When LiScO$_2$ (lithium scandate) (R$\bar{3}$m) is calculated with PBEsol (remark: without LO-TO splitting), the highest zone-center phonon frequency is 811 cm-1.
When V$_2$MnCaK$_2$O$_8$ (P$\bar{3}$m1) is calculated with PET-OMat-S (machine-learned potential) (remark: without LO-TO splitting), the highest zone-center phonon frequency is 943 cm-1.
When CoV$_7$ (Im$\bar{3}$m) is calculated with PBEsol (remark: without LO-TO splitting), the highest zone-center phonon frequency is 301 cm-1.
When Ru2RhNi2Ti5 (R-3m) is calculated with SevenNet-l3i5 (machine-learned potential) (remark: without LO-TO splitting), the highest zone-center phonon frequency is 269 cm-1.
We ran SevenNet-l3i5+D3(BJ) (machine-learned potential) on Zn$_3$SiO$_2$F$_6$ (P$\bar{3}$m1) (remark: without LO-TO splitting) and found that its highest zone-center phonon frequency is 710 cm-1.
We ran PET-OMat-S (machine-learned potential) on In2B2N3P (Imm2) (remark: without LO-TO splitting) and found that its highest zone-center phonon frequency is 1327 cm-1.
We ran PET-OMat-S (machine-learned potential) on CuAu-ordered copper indium sulfide (P$\bar{4}$m2) (remark: without LO-TO splitting) and found that its highest zone-center phonon frequency is 289 cm-1. Experimentally, CuInS2 (I-42d) has a highest zone-centre phonon of 328 cm⁻¹ (infrared spectroscopy).
We ran r²SCAN on PbAuSeF (P4/nmm) (remark: without LO-TO splitting) and found that its highest zone-center phonon frequency is 246 cm-1.
When MgCu$_2$GeTe$_4$ (I$\bar{4}$) is calculated with MACE-MPA-0+D3(BJ) (machine-learned potential) (remark: without LO-TO splitting), the highest zone-center phonon frequency is 250 cm-1.
When Au$_3$YSi$_2$ (P6/mmm) is calculated with PET-OMat-S (machine-learned potential) (remark: without LO-TO splitting), the highest zone-center phonon frequency is 281 cm-1.
We ran r²SCAN on LaSb$_2$O$_4$Cl (P4/mmm) (remark: without LO-TO splitting) and found that its highest zone-center phonon frequency is 534 cm-1.
When NiAuAgSn2 (P3m1) is calculated with PBEsol (remark: without LO-TO splitting), the highest zone-center phonon frequency is 190 cm-1.